Simulation summary

compound, symmetry, lab value, theory, remark, formation energy [eV/atom]
cubic CoO, Fm-3m, "formation enthalpy -1.24 eV/atom (cubic, 298 K)", HSE, -, -1.46
cubic La2O3, Ia-3, "La2O3 (hexagonal, P-3m1): formation enthalpy -3.717 eV/atom (298 K)", GGA-PBEsol, -, -3.46
Ga2Sn2S5, Pna21, -, "r2SCAN+rVV10, corrected for spin-orbit coupling", -, -0.69
BaB6, Pm-3m, formation enthalpy -79.6 kcal/mol (298 K), r2SCANh, -, -0.51
brannerite-type MgV2O6, -, formation enthalpy -526.19 kcal/mol (298 K), RPBE, it relaxed far from the starting structure, -2.38
Na2ZnGe2Se6, I4/mcm, -, rev-vdW-DF2, -, -0.60
LiZnN, F-43m, "formation enthalpy -137 kJ/mol (powder, high-temperature oxide melt drop solution calorimetry)", HSE, -, -0.30
Tl2TeBr6, P4/mnc, -, BEEF-vdW, -, -0.68
AlSb, -, "formation enthalpy -50.2 kJ/mol (cubic, 298 K)", "PET-OMat (a learned potential that was trained on PBE), at its own relaxed structure and not DFT's", -, -0.15
FeSi-type OsSi, P213, "formation enthalpy -65.2 kJ/mol, or -0.338 eV/atom (298 K)", rVV10, -, -0.23
C15 LaIr2, -, -, "PET-MAD (a learned potential that was trained on r2SCAN), at its own relaxed structure and not DFT's", -, -0.72
chalcopyrite AgAlTe2, -, -, RPBE, -, -0.38